| Crystal | Space group | Case | Method | Cell volume per atom [Å³ per atom] | experimental value |
|---|---|---|---|---|---|
| La2PtO5 | C2/m | - | DFT-r2SCAN | 14.3 | - |
| MoCr₃C₂ | P3̄m1, #164 | - | DFT-r2SCAN | 10.8 | - |
| CaFeIrSi₂ | I4̄m2, #119 | - | DFT-r2SCAN | 16.2 | - |
| AlMo₃O₆ | P321, #150 | - | DFT-r2SCAN | 10.0 | - |
| brizziite (NaSbO₃) | - | - | LAK | 13.0 | volume 12.92 Å³/atom (diffraction) |
| NiSi₂S₅ | P1̄, #2 | - | r2SCAN+rVV10 | 19.8 | - |
| ZnPd₂SiO₅ | I4̄2d, #122 | - | DFT-r2SCAN | 12.2 | - |
| Cu₄O | Cmme, #67 | - | DFT-r2SCAN | 12.2 | - |
| Fe₂CoPd | Fm3̄m, #225 | - | DFT-r2SCAN | 12.8 | - |
| ScP₃N₆ | Pca2₁, #29 | without spin polarization | r2SCAN+rVV10 | 11.6 | - |
| delafossite AgAlO2 | R-3m | no spin | DFT-r2SCAN | 11.0 | AgAlO2 (P63/mmc): volume 11.09 Å³/atom (diffraction) |
| Mg₂RuO₄ | Imma, #74 | - | DFT-r2SCAN | 10.9 | - |
| Ir₂VO₇ | Cc, #9 | - | r2SCAN+rVV10 | 10.4 | - |
| YRuO₄(O₂)Cl | P1̄, #2 | - | r2SCAN+rVV10 | 16.4 | - |
| Ba₅Zr₂P₃ | P2₁/c, #14 | - | DFT-r2SCAN | 40.9 | - |
| W₃Pb | P4/nmm, #129 | - | DFT-r2SCAN | 19.4 | - |
| CuMgGe₃N₅ | P2₁, #4 | - | DFT-r2SCAN | 11.5 | - |
| Zn₃Ge₃N₄ | P1, #1 | - | DFT-r2SCAN | 13.0 | - |
| PtV₂Te₃ | Pmmn, #59 | - | r2SCAN+rVV10 | 26.3 | - |
| La₂CoSn₄ | Amm2, #38 | - | DFT-r2SCAN | 26.6 | - |
| RbNaCoMnSe3 | C2/m | - | DFT-r2SCAN | 27.0 | - |
| NaClF2 | R-3m | - | DFT-r2SCAN | 16.8 | - |
| Ca₂Bi₂(PO₄)₃Cl | P1, #1 | - | r2SCAN+rVV10 | 14.2 | - |
| La₃O₄F | R3̄m, #166 | - | DFT-r2SCAN | 16.6 | - |